Crystal, Symmetry, System, Theory, Result, experiment
Sr₂FeNbO₆, P4/mmm, -, DFT (PBE), atomic volume 12.8 Å^3/atom, -
GaTe, -, "ultrathin sheet, isotropic in-plane strain of -2.4%", DFT (PBEsol), CBM depth below vacuum 3.74 eV, -
Pb₃Ag₃AsP₂, P-6, -, DFT (PBEsol), atomic volume 21.3 Å^3/atom, -
3C-SiC, F-43m, +1% biaxial strain in the (111) plane, Tersoff (force field), atomic volume 10.0 Å^3/atom, unstrained SiC (F-43m): volume = 10.35 Å³/atom (diffraction)
ordered Sn₀.₄Si₀.₆C, R3m, same cell size and shape as Ge₂Si₃C₅, rev-vdW-DF2, D(E) averaged from about 0.2 eV below to about 0.2 eV above E_F 0.156 states/eV per atom, -
EuAg₂Sn₃Sb, Pnma, -, PBE+U, atomic volume 26.3 Å^3/atom, -
Cu₂TlGaS₄, I-4, -, DFT (PBEsol), computed E_gap 0.00 eV, -
ordered Sn₀.₅Ge₀.₅O, P4/nmm, -, rev-vdW-DF2, effective mass of electrons 0.29 m_e, -
B1 AlN, -, +2% [111] uniaxial strain, GW (G0W0@PBE), computed smallest valence-to-conduction band gap at the same k-point 6.639 eV, "AlN (F-43m): smallest direct gap = 5.93 eV (film, spectroscopic ellipsometry)"
K₂SnGeCl₆, Pm, -1.5% equibiaxial strain in (100), DFT (r2SCAN), computed E_gap 3.45 eV, -
TiMoS₄, P2/m, +1% equibiaxial strain in (001), PBE+D3(BJ), longest Ti bond length in the first coordination shell 2.414 Å; lattice strain perpendicular to the (001) planes -0.436 %, -
HfSi₂O₆, C222, -, PBEsol+SOC, computed E_gap 4.96 eV, -
La₂Si₂O₇, Fd-3m, -0.8% [001] uniaxial strain, DFT (PBE), atomic volume 11.6 Å^3/atom, unstrained La2Si2O7 (P-1): volume = 13.17 Å³/atom (diffraction)
W₂MoO₉, Cmmm, -1.5% equibiaxial strain in (100), DFT (PBEsol), atomic volume 14.5 Å^3/atom, -
spinel CdCr2S4, Fd-3m, spins ferromagnetic, DFT (PBE), largest local spin magnetic moment μ_spin 2.748 μB, "CdCr2S4 (normal cubic spinel, Fd-3m): ordered moment = 3 μB (single crystal, for Cr, 2 K, SQUID magnetometry)"
HfV2IrO8, C2/m, -, PET-OMat-S (machine-learned potential), bulk modulus K 227 GPa, -
V₃Sb₂, R-3m, -, DFT (PBE), heat of formation -0.15 eV atom⁻¹, -
Pb₂HfNbO₆, P4mm, P = 9 GPa, DFT (PBE), DOS at E_F 0.449 states/eV per atom; H − H(P4/mmm) 7.80 meV per atom, -
ordered WS₀.₂₅Se₁.₇₅, Pm, +3.6% [010]/[001] shear strain, GW (G0W0@PBE), computed smallest valence-to-conduction band gap at the same k-point 1.444 eV, -
Lu₂CdSe₄, Fd-3m, +1.5% equibiaxial strain in (110), DFT (PBEsol), mass per unit volume 6.785 g/cm³; nearest-neighbor distance averaged over all atoms 2.689 Å; minimum first-shell distance around Lu 2.783 Å; longest Lu bond length in the first coordination shell 2.794 Å; lattice strain perpendicular to the (110) planes -1.445 %, "unstrained Lu2CdSe4 (spinel, Fd-3m): density = 6.76 g/cm³ (X-ray density)"
ordered In₀.₅Ga₀.₅Te, P-6m2, -, PBE+D3(BJ), elastic constant C44 9.68 GPa; Poisson's ratio ν_H in the Hill approximation 0.248, -
ZrSiTe, P4/nmm, same cell size and shape as ZrSiSe, revPBE, D(E) averaged from about 0.2 eV below to about 0.2 eV above E_F 0.274 states/eV per atom, -
LiBSiO₄, I-4, -, DFT-LDA, computed E_gap 6.29 eV, -
ZrSi, Cmmm, -, DFT (r2SCAN), atomic volume 18.3 Å^3/atom, ZrSi (Cmcm): volume = 17.49 Å³/atom (diffraction)